DFT-r2SCAN run on Ti₂Hf₃N₅ (space group C2/m), C at the N position (CN) (site 1 of 3), 1/15 substitution finished: DOS within ~0.4 eV of E_F = 0.359 states/eV per atom
PET-OMAD-S+D3(BJ) (machine-learned potential) run on zinc-blende CdS finished: V/N = 24.0 Å³/atom; vs experiment: volume = 24.81 Å³/atom (diffraction)
BLYP run on ScLi (space group P4/nmm) (remark: doubtful: it includes the strain energy of another functional's geometry) finished: formation energy from the elements = 0.06 eV/atom
DFT (LDA) run on Ca₄SiI₄ (space group P4̄3m) finished: formation energy from the elements = -1.14 eV/atom
SCAN run on NbWS3Te (space group Pmm2) finished: DOS within ~0.4 eV of E_F = 0.424 states/eV per atom
DFT (LDA) run on Mo₂Ti₂CN (space group I4̄m2) (remark: doubtful: it includes the strain energy of another functional's geometry) finished: formation energy from the elements = -0.83 eV/atom
PET-MAD-S 1.6 (machine-learned potential) run on Ag2S (space group Cmcm), (100) surface, 4.7 Å film finished: surface formation energy = 0.30 J/m²
DFT-r2SCAN run on Nb₃TaN₄(100) slab (space group Imm2), thickness t = 5.9 Å (remark: doubtful: it includes the strain energy of another functional's geometry) finished: surface formation energy = 2.81 J/m²
DFT-PBEsol run on AlTiSi (space group Pm) finished: V/N = 14.8 Å³/atom
DFT (LDA) run on Al3GaN4 (space group P-43m) (remark: doubtful: it includes the strain energy of another functional's geometry) finished: formation energy referenced to the F4̄3m phases of GaN and AlN = -2.776 meV per atom
DFT-PBEsol run on GaInSb₂ (space group Pmn2₁) finished: formation energy from the elements = -0.07 eV/atom
DFT (LDA) run on InGaSe2 (space group Pm), sheet, 1 layer finished: electron affinity χ = 4.45 eV
DFT-PBE run on InCuSeS(010) slab (space group Cc), thickness t = 4.0 Å (remark: doubtful: it includes the strain energy of another functional's geometry) finished: surface formation energy = 0.34 J/m²
WC run on K₄Cs(010) slab (space group C2/m), thickness t = 14.7 Å finished: WF = 0.92 eV
DFT (LDA) run on MgZnO2 (space group R-3m) finished: V/N = 9.2 Å³/atom
PBE+U run on HgNiRb₃KO₄ (space group Amm2) (remark: doubtful: it includes the strain energy of another functional's geometry) finished: formation energy referenced to the Amm2 phases of KRb₃Ni₂O₄ and KRb₃Hg₂O₄ = -0.236 meV per atom
AM05 run on Si(001) slab, H-passivated thin film, t = 4.1 Å finished: E_vac − E_VBM = 5.51 eV
DFT-PBEsol run on Au₃Ca₃PSb₂ (space group P6̄) finished: formation energy from the elements = -0.81 eV/atom
DFT-PBE run on zinc-blende SiGe (space group F-43m) finished: V/N = 22.1 Å³/atom
PET-OMat-S (machine-learned potential) run on Pb₂Pd(101) slab (space group I4/mcm), thickness t = 11.1 Å finished: surface formation energy = 0.46 J/m²
vdW-DF2 run on Pt (space group Fm-3m) finished: DOS within ~0.4 eV of E_F = 1.542 states/eV per atom
PBEsol+D3(BJ) run on fcc Mg(311) slab, thickness t = 9.5 Å finished: WF = 3.69 eV; vs experiment: Mg (phase not stated): work function = 3.66 eV (polycrystal, not well substantiated, photoelectric)
DFT-r2SCAN run on Pt2Si (space group P-62m), (10-10) surface, 5.6 Å film finished: surface formation energy = 1.67 J/m²
DFT (LDA) run on MgSnO2 (space group P21/m), (010) surface, 3.5 Å film finished: E_vac − E_VBM = 5.02 eV